First-principles data

At the PET-OMat-S (machine-learned potential) level, monoclinic Sr4Ca4Sn3Ge (space group Pm) shows an aggregate shear-wave velocity VS of 2.170 km/s and a Debye temperature (elastic) of 220.6 K. At the MACE-MPA-0 (machine-learned potential) level, the (010) surface of PtCu5 (space group Cmmm) (5.4 Å film) shows a surface energy of 1.45 J m⁻². At the LDA level, the neutral Si vacancy (V_{Si}) (site 5 of 8) in monoclinic SnSi4 (space group Cm) (30-atom supercell, Si-rich conditions) (remark: doubtful: it includes the strain energy of another functional's geometry) shows an E_f of 3.57 eV. At the r2SCAN level, the (001) surface of orthorhombic NbIrSi (space group Pnma) (slab thickness = 3.6 Å) shows a mean nearest-neighbour (NN) spacing of 2.430 angstrom, a film thickness (nucleus to nucleus) of 2.239 angstrom and a minimum atomic pair distance r_min of 2.319 angstrom. At the PBE level, orthorhombic SnSiO4 (space group C222_1) shows an average electron effective mass of 0.58 mₑ. According to PBE, the (010) surface of orthorhombic NiAuSn8 (space group C222) (slab thickness = 11.6 Å) (remark: doubtful) has a DOS within ~0.2 eV of EF of 0.476 states/eV per atom. According to HSE06@PBE, a two-dimensional crystal of monoclinic Sn2ZnO3 (space group P2_1/m) (2 ML) has an EA of 2.97 eV. At the LDA level, a thin film exposing the (100) face of ThPd2Si2 (roughly 10 Å in thickness, outermost Pd sites occupied by Ni) shows a DOS within ~0.2 eV of EF of 0.724 states/eV per atom. According to PBE, the neutral Al vacancy (V_{Al}) (6-fold site) in trigonal Pt2Al3 (space group P-3m1) (30-atom supercell, Al-rich conditions) has an E_f of 2.15 eV. According to PBEsol, substitutional Ag on the Cd site (Ag_{Cd}) (site 4 of 5) in trigonal Cd5HgSe5Te (space group P3m1) (on 1 of 15 sublattice sites) has a calculated highest occupied to lowest unoccupied eigenvalue gap of 0.000 eV. At the PBE+rVV10L level, the (110) surface of tetragonal Pb3SeTe2 (space group I4/mmm) (slab thickness = 9.5 Å) shows a calculated bandgap energy of 0.65 eV. According to PBEsol, monoclinic ScAl7N8 (space group Cm) has a calculated width of the largest electronic gap close to EF of 3.911 eV and a calculated highest occupied to lowest unoccupied eigenvalue gap of 3.911 eV. At the AM05 level, the (11-20) surface of trigonal AgCrTe2 (space group P-3m1) (slab thickness = 6.3 Å) (remark: doubtful: it includes the strain energy of another functional's geometry) shows a surface energy of 0.59 J m⁻². At the LDA level, diamond-cubic Ge (space group Fd-3m) shows a Hill-averaged shear modulus GH of 55.90 GPa, a polycrystalline Young's modulus (Hill) of 133.8 GPa, a stiffness matrix element C11 of 129.4 GPa, a stiffness matrix element C12 of 45.57 GPa, a stiffness matrix element C44 of 67.81 GPa and a Hill-averaged Poisson ratio of 0.197. In the lab, Ge (Fd-3m) shows a shear modulus of 53.82 GPa (298 K, quasi-isotropic), a Young's modulus of 128 GPa, a C11 of 124 GPa (diamond, 298 K, ultrasound), a C12 of 48 GPa (cubic, single crystal, 298 K), a C44 of 67.1 GPa (at room temperature, by ultrasonic waves, on a single crystal) and a Poisson's ratio of 0.278 (diamond cubic, 125 to 375 K). At the HSE06 level, substitutional Te on the I site (Te_{I}) in a sheet of MgI2 (on 1 of 24 sublattice sites) shows a calculated width of the largest electronic gap close to EF of 3.132 eV, a calculated highest occupied to lowest unoccupied eigenvalue gap of 0.857 eV, a net spin magnetisation per cell of 1 μ_B and a maximum local spin moment of 0.410 μ_B. According to PBE, monoclinic TaMoO4 (space group P2_1/c) has a DOS within ~0.4 eV of EF of 0.477 states/eV per atom.